Calculated properties

formula; symmetry; system; method; result; experiment
Be5STe4; Imm2; -; HSE06 hybrid DFT; calculated smallest direct gap 2.269 eV; -
NaNCO; R3m; +2.4% biaxial strain in the (0001) plane, other dimensions held; GW (G0W0@PBE); calculated smallest direct gap 7.803 eV; -
BaBi2Al2O7; No. 155; uniaxial strain ε = -1% along [0001]; DFT (PBEsol); calculated smallest direct gap 3.324 eV; -
NaLiHgTe2; No. 119; -; HSE06 hybrid DFT; calculated smallest direct gap 1.033 eV; -
R-Nb2O5; C2/m; +2% biaxial strain in the (010) plane, other dimensions held; r2SCAN meta-GGA; calculated smallest direct gap 3.228 eV; unstrained Nb2O5 (orthorhombic T-phase, Pbam): band gap 3.42 eV (powder, UV-vis spectroscopy)
O1-NiO2; P-3m1; +3% uniaxial strain along [0001], other dimensions held; DFT-LDA; calculated smallest direct gap 1.190 eV; -
SnS2; No. 166; external pressure of 2 GPa; LDA (VWN); calculated smallest direct gap 1.441 eV; SnS2 (CdI2 type (C6), P-3m1) at ambient pressure: smallest direct gap 2.88 eV (direct transition, optical absorption)
Na2PtS2; No. 71; uniaxial strain ε = +1.6% along [010]; HSE06 hybrid DFT; "calculated smallest direct gap 2.667 eV; hole mass (harmonic mean over directions) 1.052 m_e; energy relative to the unstrained cell 1.042 meV/atom; uniaxial stress, positive in tension 1.190 GPa"; -
Na2SnBrI3; No. 107; -; GW (G0W0@r2SCAN); calculated smallest direct gap 1.845 eV; -
SrCuSeF; No. 129; -; RS-DDH; "calculated smallest direct gap 2.610 eV; median energy of the optical transitions 7.226 eV"; SrCuSeF (P4/nmm): optical gap 2.8 eV (at an unstated temperature, by optical transmission, on a film)
NaCaTlSi; No. 216; -; r2SCAN meta-GGA; calculated smallest direct gap 0.353 eV; -
rhombohedral USrO4; -; -; mBEEF; calculated smallest direct gap 2.446 eV; -
Sr2AlNbO6; No. 225; -; HSE06 hybrid DFT; "calculated smallest direct gap 4.610 eV; shear modulus (Hill average) 116.2 GPa; Young's modulus (Hill average) 288.5 GPa; elastic constant C11 316.1 GPa; elastic constant C12 120.5 GPa; elastic constant C44 130.4 GPa"; -
InGeTe3; No. 148; under biaxial strain of -4.5% in the (0001) plane; PBEsol0; calculated smallest direct gap 1.310 eV; -
RbCdCl2Br; P4/mmm; -; CAM-B3LYP; "calculated smallest direct gap 6.012 eV; shear modulus (Hill average) 13.87 GPa; Young's modulus (Hill average) 36.43 GPa; elastic constant C11 59.14 GPa; elastic constant C12 22.11 GPa; elastic constant C13 19.43 GPa"; -
CaZrSO6; No. 149; -; AM05; calculated smallest direct gap 2.530 eV; -
FrKLaAgCl6; No. 216; -; RS-DDH; "calculated smallest direct gap 6.784 eV; median energy of the optical transitions 12.76 eV"; -
SnGa4Te7; No. 7; -; revM06; calculated smallest direct gap 3.324 eV; -
Mg5ZnSe3Te3; P3m1; -; TPSSh; calculated smallest direct gap 2.503 eV; -
Sr2Zn2As3; No. 12; under biaxial strain of -1.2% in the (001) plane; HSE06 hybrid DFT; calculated smallest direct gap 0.728 eV; -
HfTi2Pd4Sb4; No. 40; -; MN15-L; calculated smallest direct gap 0.509 eV; -
Zr2N2O; C2/m; +1% biaxial strain in the (100) plane; HSE06 hybrid DFT; calculated smallest direct gap 3.103 eV; -
KAlSe2; No. 122; external pressure of 4 GPa; evGW@r2SCAN; calculated smallest direct gap 4.890 eV; -
Ca3CdZn2N2As2; No. 6; -; HSE06 hybrid DFT; "calculated smallest direct gap 0.802 eV; median energy of the optical transitions 4.552 eV"; -
Ca2GeF8; No. 12; -; evGW0@r2SCAN; calculated smallest direct gap 10.80 eV; -
cubic Cs2ZrI6; -; using the Cs2UI6 cell parameters; MS-B86bl; calculated smallest direct gap 2.336 eV; -
C8H6N2S6; No. 14; external pressure of 1.5 GPa; TASK; calculated smallest direct gap 0.816 eV; -
AgBi3O6; No. 10; using the CuBi3O6 cell parameters; MGGAC; calculated smallest direct gap 0.847 eV; -
CaMgZr2O6; No. 31; -; HSE06 hybrid DFT; calculated smallest direct gap 5.735 eV; -
Al3In2N5; No. 71; -; HSE03; calculated smallest direct gap 3.183 eV; -
B2SbAs; No. 115; -; r2SCAN meta-GGA; calculated smallest direct gap 0.663 eV; -
LaFCl2; P63/mmc; -0.8% biaxial strain in the (0001) plane; HSE06+D3; "calculated smallest direct gap 6.051 eV; energy relative to the unstrained cell 1.768 meV/atom; mean in-plane stress, positive in tension -1.301 GPa"; -